{"formula": "Ti2FeMnO6", "sg": "R3, no. 146", "xc": "DFT-HSE06", "net magnetization [μ_B/atom]": 0.10}
{"formula": "ordered In0.75Ga0.25P", "sg": "Amm2, no. 38", "xc": "DFT-PBEsol", "remark": "without LO-TO splitting", "highest optical phonon frequency at Γ [cm-1]": 339}
{"formula": "CV2", "sg": "P-3m1, no. 164", "case": "+0.75% equibiaxial strain in (0001)", "xc": "GFN1-xTB (tight binding)", "lowest optical phonon frequency at Γ (imaginary shown as negative) [cm-1]": 147.3}
{"formula": "Mo2CrNaO8", "sg": "C2/c, no. 15", "xc": "PBE+U", "largest atomic spin magnetic moment [μ_B]": 2.900}
{"formula": "SiGe5", "sg": "I-4m2", "case": "at 4.5 GPa", "xc": "DFT-r2SCAN", "lowest optical phonon frequency at Γ (imaginary shown as negative) [cm-1]": 76.00}
{"formula": "Nb2ScLaO8", "sg": "I-4, no. 82", "case": "-1.5% [001] uniaxial strain", "xc": "MACE-MPA-0 (machine-learned potential)", "ΔE vs. the undeformed cell [meV per atom]": 1.162, "uniaxial stress σ (positive in tension) [GPa]": -1.886}
{"formula": "RuVSi", "sg": "F-43m, no. 216", "xc": "PET-OMat-S (machine-learned potential)", "lowest optical phonon frequency at Γ (imaginary shown as negative) [cm-1]": 177.2}
{"formula": "gamma-silver monoiodide", "case": "+3% equibiaxial strain in (001)", "xc": "GFN1-xTB (tight binding)", "calculated min. direct gap [eV]": 2.588, "experiment": "unstrained AgI (zincblende, F-43m): band gap = 2.8 eV"}
{"formula": "Nb2FeAlBa4O12", "sg": "Amm2, no. 38", "xc": "DFT-r2SCAN", "calculated bandgap [eV]": 1.13}
{"formula": "PbSiAs2", "sg": "R3m, no. 160", "case": "-1.5% equibiaxial strain in (0001)", "xc": "PBE+D3(BJ)", "remark": "doubtful", "ΔE vs. the undeformed cell [meV per atom]": 0.632}
{"formula": "V2STe2", "sg": "P3m1, no. 156", "xc": "DFT-HSE06", "largest atomic spin magnetic moment [μ_B]": 1.855}
{"formula": "Ge3N4", "sg": "I-43d", "xc": "DFT-PBE", "Hill-averaged shear modulus G_H [GPa]": 100.2, "aggregate Young's modulus Y (VRH) [GPa]": 253.4, "elastic stiffness constant C11 [GPa]": 255.3, "elastic stiffness constant C12 [GPa]": 140.7, "elastic stiffness constant C44 [GPa]": 145.7, "experiment": "Ge3N4 (γ, spinel, Fd-3m): shear modulus = 141 GPa (nanoindentation)"}
{"formula": "PdCo5", "sg": "Amm2, no. 38", "case": "+3% equibiaxial strain in (001)", "xc": "DFT-PBEsol", "electronic density of states near the Fermi level (within about 0.4 eV) [states/eV per atom]": 1.041, "spin polarization near the Fermi level [%]": -66.98, "largest atomic spin magnetic moment [μ_B]": 1.764, "half-trace of the in-plane stress tensor (compression negative) [GPa]": 10.87}
{"formula": "In2CS", "sg": "P3m1", "xc": "MACE-MPA-0 (machine-learned potential)", "bulk modulus [GPa]": 42}
{"formula": "Cd3MgS2Se2", "sg": "Cmm2", "xc": "r²SCAN+D3(BJ)", "volume per atom [Å³ per atom]": 25.9}
{"formula": "SnTiS3Se", "sg": "P3m1, no. 156", "case": "(0001) plane strained biaxially by +2.4%, remaining dimensions unchanged", "xc": "DFT-HSE06", "remark": "doubtful: the step to a band edge, which was taken from another method's bands, may not hold here", "calculated min. direct gap [eV]": 1.003}
{"formula": "GaPt5P", "sg": "P4/mmm, no. 123", "xc": "DFT-PBE", "E_form [eV atom⁻¹]": -0.46}
{"formula": "NbTiCrN3", "sg": "P-3m1, no. 164", "xc": "DFT-PBEsol", "net magnetization [μ_B/atom]": 0.34}
{"formula": "wurtzite GaP", "sg": "P63mc", "xc": "DFT-PBEsol", "volume per atom [Å³ per atom]": 20.1, "experiment": "GaP (F-43m): volume = 20.24 Å³/atom (diffraction)"}
{"formula": "ordered Ba0.5Sr0.5Hf0.5Zr0.5O3", "sg": "F-43m, no. 216", "case": "-2% equibiaxial strain in (001)", "xc": "DFT-PBE", "volume per atom [Å³ per atom]": 14.2}
{"formula": "Ga3B2As4Sb", "sg": "R3m, no. 160", "xc": "PET-OMAD-S (machine-learned potential)", "volume per atom [Å³ per atom]": 19.8}
{"formula": "ordered CdSe0.5Te0.5", "sg": "P3m1, no. 156", "case": "(0001) plane strained biaxially by +2.4%, remaining dimensions unchanged", "xc": "DFT-PBE", "mean distance to the closest neighbouring atom [Å]": 2.772, "min. Te–1NN distance [Å]": 2.868, "longest center-to-vertex distance in the Te coordination polyhedron [Å]": 2.900}
{"formula": "ScAlO3 (scandium orthoaluminate)", "sg": "Cm, no. 8", "xc": "DFT-PBE", "calculated bandgap [eV]": 3.88}
{"formula": "AgInO", "sg": "Cmme, no. 67", "case": "15 GPa", "xc": "PBE+D4", "volume per atom [Å³ per atom]": 15.4}